{"formula": "Cs2SnSe3 (cesium tin selenide)", "sg": "C2/m", "experiment": "volume 41.20 Å³/atom (diffraction)", "xc": "r2SCAN+rVV10", "volume [Å³/atom]": 39.3}
{"formula": "Sr2(CN2)F2", "sg": "P-3m1", "xc": "r²SCAN", "volume [Å³/atom]": 16.8}
{"formula": "CeTeCl", "sg": "P4/nmm", "xc": "r2SCAN+rVV10", "volume [Å³/atom]": 27.6}
{"formula": "Cs3Sc2Cl9", "sg": "R-3c", "experiment": "volume 30.19 Å³/atom (diffraction)", "xc": "r2SCAN+rVV10", "volume [Å³/atom]": 29.2}
{"formula": "Hg2SO4", "sg": "P2/c", "experiment": "volume 16.61 Å³/atom (diffraction)", "xc": "r2SCAN+rVV10", "volume [Å³/atom]": 16.4}
{"formula": "CaMnF5 (calcium manganese fluoride)", "sg": "C2/c", "experiment": "CaMnF5 (P2/c): volume 14.28 Å³/atom (293 K, diffraction)", "xc": "r2SCAN+U", "volume [Å³/atom]": 14.5}
{"formula": "double perovskite Ba2MgWO6", "experiment": "volume 13.35 Å³/atom (diffraction)", "xc": "r²SCAN", "volume [Å³/atom]": 13.3}
{"formula": "MgP2 (magnesium phosphide)", "sg": "P4_32_12", "xc": "r²SCAN", "volume [Å³/atom]": 23.1}
{"formula": "NiRhAs (nickel rhodium arsenide)", "sg": "P4/nmm", "experiment": "volume 12.93 Å³/atom (diffraction)", "xc": "r²SCAN", "volume [Å³/atom]": 13.1}
{"formula": "AlNbO4 (aluminum niobium oxide)", "sg": "Pbcn", "xc": "r²SCAN", "volume [Å³/atom]": 10.0}
{"formula": "SrAu2(SO4)4", "sg": "Fddd", "xc": "r²SCAN", "volume [Å³/atom]": 16.2}
{"formula": "sodalite-type Li4Al3Si3O12Cl", "xc": "r²SCAN", "volume [Å³/atom]": 13.0}
{"formula": "Ba2Zn2O2TeSe", "sg": "P3m1", "xc": "r²SCAN", "volume [Å³/atom]": 24.4}
{"formula": "Ag2ZnSiTe4", "sg": "I-42m", "xc": "r2SCAN+rVV10", "volume [Å³/atom]": 29.4}
{"formula": "BaSn2O3 (barium tin oxide)", "sg": "C2/c", "xc": "r²SCAN", "volume [Å³/atom]": 20.9}
{"formula": "SrNi5P3", "sg": "Cmcm", "xc": "r²SCAN", "volume [Å³/atom]": 13.4}